DFT results

Fe2PCl (P4mm), sheet, 2 layers by rev-vdW-DF2 → energy of cleavage 0.44 J m-2
MoCrS2Se2 (P3m1), P substituting for S (next to 3 Mo), 25% P by rev-vdW-DF2 (remark: doubtful) → net spin magnetisation per cell 0.308 μB, largest single-site spin moment (m_max) 0.125 μB
Ag₂Se (disilver selenide) (Cmcm), (100) surface, d_slab = 4.6 Å by PBEsol → average distance from each atom to its closest neighbor 2.476 Å, vertical distance between the film's topmost and bottommost nuclei 3.757 Å, closest atom–atom distance 2.458 Å
rock-salt ZrC (Fm-3m), (110) surface, 5.0 Å film by optB86b-vdW (remark: doubtful: it includes the strain energy of another functional's geometry) → γ_surf 3.68 J m-2 [observed: ZrC (Fm-3m): mean surface energy = 0.9 J/m²]
A-type Y2O3 (P-3m1), neutral H interstitial, 30-atom cell by HSE06 → calculated largest spacing between adjacent energy levels near the Fermi level 4.898 eV, calculated HOMO-LUMO energy gap ΔE_HL 0.000 eV, net spin magnetisation per cell 1 μB, largest single-site spin moment (m_max) 0.197 μB [observed: undoped Y2O3 (cubic, Ia-3): band gap = 5.6 eV]
B20 cobalt monosilicide (P2₁3), (001) surface, d_slab = 6.6 Å by WC (remark: doubtful: it includes the strain energy of another functional's geometry) → γ_surf 2.34 J m-2
MgMnMo2N4 (P-3m1), (11-20) surface, 4.3 Å film by PBEsol → average distance from each atom to its closest neighbor 1.966 Å, vertical distance between the film's topmost and bottommost nuclei 2.895 Å, closest atom–atom distance 1.901 Å
SrCdSbF (P4/nmm) by PBEsol → calculated bandgap energy 0.73 eV
chalcopyrite CGSe by PBE → average volume per atom 22.8 Å^3/atom [observed: volume = 21.76 Å³/atom (293 K, diffraction)]
CoAg (P-6m2), (11-20) surface, d_slab = 4.1 Å by RPBE → calculated bandgap energy 0.00 eV
K₂TaAsO₆ (Fm-3m) by PBE → calculated bandgap energy 1.69 eV
ordered Ga₀.₂₅Sc₀.₇₅N (P-43m), neutral V_Sc, 32-atom host supercell by PBE → net spin magnetisation per cell 3 μB, largest single-site spin moment (m_max) 0.549 μB
ordered Ga₀.₅Al₀.₅P (R3m), neutral Al_Ga, 28-atom supercell, elemental reference states by LDA (remark: doubtful: it includes the strain energy of another functional's geometry) → defect formation enthalpy ΔH_f -0.45 eV
ordered Sc₀.₅Al₀.₅N (Cm) by PBE → formation energy per atom -1.51 eV atom⁻¹
InGa2Sb3 (P3m1), (11-20) surface, 8.8 Å film by revPBE+D3 (remark: doubtful: it includes the strain energy of another functional's geometry) → γ_surf 0.59 J m-2
Cs₂SnCl₆ (cesium chlorostannate) (I4/mmm) by PBEsol → average volume per atom 30.6 Å^3/atom [observed: Cs2SnCl6 (Fm-3m): volume = 30.77 Å³/atom (diffraction)]